Calculated properties

formula, symmetry, system, method, remark, result, experimental value
Y₂AlSi₂, "Immm, no. 71", "(100) surface plane, 12.2 Å film", DFT (PBEsol), -, WF 3.3 eV, -
HfZrN2Cl2, R3m, "sheet, 1 layer", DFT (PBEsol), doubtful, IP 6.9 eV, -
ZrSiC₂, "P6₃mc, no. 186", "Ta_Zr center, 1 in 8", DFT (PBEsol), -, ΔE_sub 0.4 eV, -
LiFe₆Ge₄, "R3̄m, no. 166", "(0001) surface plane, 12.7 Å film", DFT (PBE), not the ground state, total magnetic moment per atom 0.9 Bohr magnetons per atom, -
ScVC₂, "R3̄m, no. 166", "(112̄0) surface plane, 4.6 Å film", PET-OMat-S (machine-learned potential), -, surface energy γ 2.6 J m⁻², -
Sn4S5Se3, P3m1, -, DFT-LDA, -, hole effective mass m_h* harmonically averaged over directions 0.728 m_e, -
TiTaSi₂, "R3̄m, no. 166", "V_Si⁰ center, 28-atom cell", LAK, -, density of states within about 0.4 eV of the Fermi energy 0.456 states/eV per atom, -
wurtzite GaN, P63mc, "(10-10) surface, 11.2 Å film", DFT (PBE), -, electron affinity 4.2 eV, "electron affinity = 4.06 eV ((10-10) face, scanning tunnelling spectroscopy in vacuum)"
Ba₃SrF₄I₄, -, freestanding sheet, r2SCAN meta-GGA, doubtful, electron affinity 2.3 eV, -
SiGe, "Cm, no. 8", "Siᵢ⁰ center, 36-atom cell, Ge-rich", DFT (PBE), -, defect formation enthalpy ΔH_f 3.5 eV, -
Ag₂Al₅, "R3̄m, no. 166", "V_Al⁰ center (site 2 of 3), 28-atom cell, Ag-rich", DFT (PBEsol), -, defect formation enthalpy ΔH_f 0.7 eV, -
Ca₄As₂Se, "P6̄m2, no. 187", -, DFT (PBEsol), -, hole effective mass m_h* harmonically averaged over directions 0.417 m_e; shear modulus (VRH average) 9.72 GPa; modulus of elasticity (Hill average) 26.96 GPa; C11 60.36 GPa; C12 48.19 GPa; C13 21.93 GPa, -
CdSnAs₂, "R3̄m, no. 166", "(112̄0) surface plane, 6.0 Å film", PET-OMAD-S (machine-learned potential), -, surface energy γ 0.6 J m⁻², -
HgZnS₂, "P3m1, no. 156", "(112̄0) surface plane, 3.9 Å film", DFT (PBEsol), -, surface energy γ 0.2 J m⁻², -
In₂ScAlO₆, "P6̄m2, no. 187", "V_Sc⁰ center, 40-atom cell, from the pure elements", r2SCAN+D3(BJ)-ATM, -, defect formation enthalpy ΔH_f 14.0 eV, -
HfZrGe2O8, I-4, "Sb substituting for Ge (site 2 of 2), 1 in 4", DFT (PBE), -, a-axis lattice constant 4.998 Å; lattice parameter c 10.67 Å; average distance from the dopant site to its 4 nearest neighbors 2.027 Å; volumetric strain based on volume per atom 3.954 %, -
TiNbAl₆, "C2/m, no. 12", "Hᵢ⁰ center, 24-atom cell, from the pure elements", DFT-LDA, -, defect formation enthalpy ΔH_f 0.0 eV, -
B1 PbS, -, -, DFT (PBEsol), -, cell volume per atom 26 Å3/atom, "volume = 25.86 Å³/atom (120 K, diffraction)"
MgAl₂, "P3̄m1, no. 164", "V_Mg⁰ center, 24-atom cell, Al-rich", r2SCAN meta-GGA, doubtful: it includes the strain energy of another functional's geometry, defect formation enthalpy ΔH_f 0.9 eV, -
Au, -, "(111)-oriented film, about 9 Å thick, with Fe for the outermost Au", DFT (PBE), -, WF 5.0 eV, -
InAl₄BN₆, "Cm, no. 8", -, DFT (PBEsol), doubtful: the cell and its end members may not have kept one structure, InAl₅N₆–InB₅N₆ mixing energy (Cm endmembers as reference) 100.3 meV/atom, -
CdSiCl₆, "R3, no. 146", "freestanding sheet, 1 layer", DFT-LDA, -, IP 7.5 eV, -
Ni3Au2Cd3, Pmmm, "neutral Cd vacancy (next to 4 Au, 4 Cd and 4 Ni), 32-atom cell, from the pure elements", MACE-MPA-0 (machine-learned potential), -, defect formation enthalpy ΔH_f 0.6 eV, -
Al4PAs2Sb, P3m1, "neutral As vacancy (site 1 of 2), 32-atom cell, from the pure elements", PBE+D3(BJ), doubtful: it includes the strain energy of another functional's geometry, defect formation enthalpy ΔH_f 3.5 eV, -